First-principles data

In₃GaAs₄ [Pmm2, no. 25] by r2SCAN+rVV10 → atomic volume 26.7 Å^3/atom
AlB2-type ScB₂, uniaxially strained by -1% along [11̄00] by GGA-PBE (remark: without LO-TO splitting) → highest Γ-point phonon frequency 800 1/cm
SiSn [C222, no. 21] by GGA-PBE → calculated energy gap 0.00 eV
Sb₂S₃, nanosheet, biaxial in-plane strain ε = +0.5% by GGA-PBEsol → mean nearest-neighbor separation 2.699 angstrom, thickness between the outermost atoms 6.430 angstrom, shortest bond length from Sb to its first coordination sphere 2.658 angstrom, longest Sb–X distance (X = first-shell neighbor) 2.867 angstrom
HfMoCo₂Si₂ [Pmc2₁, no. 26], under biaxial strain of +1.5% in the (001) plane by r²SCAN → electronic density of states near the Fermi level (within about 0.4 eV) 0.545 states/eV per atom
Bi₄NO₄Br [C2/m, no. 12], fixed Bi₄NO₄I cell by GGA-PBEsol → mean nearest-neighbor separation 2.318 angstrom, average distance from the Br site to its 8 nearest neighbors 3.255 angstrom
SnO₂, nanosheet by vdW-DF2 → IP 8.63 eV
beta-Li₂SO₄, uniaxially strained by -1% along [010] by GGA-PBE → strain energy 0.301 meV/atom, uniaxial tensile stress (negative in compression) -0.565 GPa
FeCoCuPb [F4̄3m, no. 216] by GGA-PBE → cell length a 6.187 angstrom, ρ 10.81 g/cm^3, mean nearest-neighbor separation 2.679 angstrom
Hf₃GeO₈ [Cmmm, no. 65] by GGA-PBEsol (remark: without LO-TO splitting) → highest Γ-point phonon frequency 795 1/cm
HfSnO₄ [P4̄m2, no. 115] by GGA-PBEsol → calculated lowest direct bandgap 1.803 eV
beta-BiAsO₄, under biaxial strain of +1% in the (001) plane by PET-MAD-S 1.6+D3(BJ) (machine-learned potential) → atomic volume 12.6 Å^3/atom; vs expt.: unstrained BiAsO4 (I41/a): volume 12.58 Å³/atom (diffraction)
tetragonal HfO₂, under biaxial strain of -2% in the (110) plane by GGA-PBE → static k value 64.2; vs expt.: unstrained HfO2 (phase not stated): static permittivity 25 (298 K)
InCuO [C2/c, no. 15], at 10 GPa by GGA-PBEsol (remark: doubtful: the average over energy may be far from the value at the Fermi level itself, and can even change the other way) → electronic density of states near the Fermi level (within about 0.4 eV) 0.199 states/eV per atom
1T-VS₂, fixed PtS₂ cell by TPSS → calculated energy gap 0.00 eV
HfSi₂O₆ [C222, no. 21] by GGA-PBE → ρ 3.541 g/cm^3, mean nearest-neighbor separation 1.664 angstrom, cell length a 5.211 angstrom, unit-cell edge length b 9.892 angstrom, lattice constant c 6.016 angstrom, average distance from the Hf site to its 4 nearest neighbors 1.941 angstrom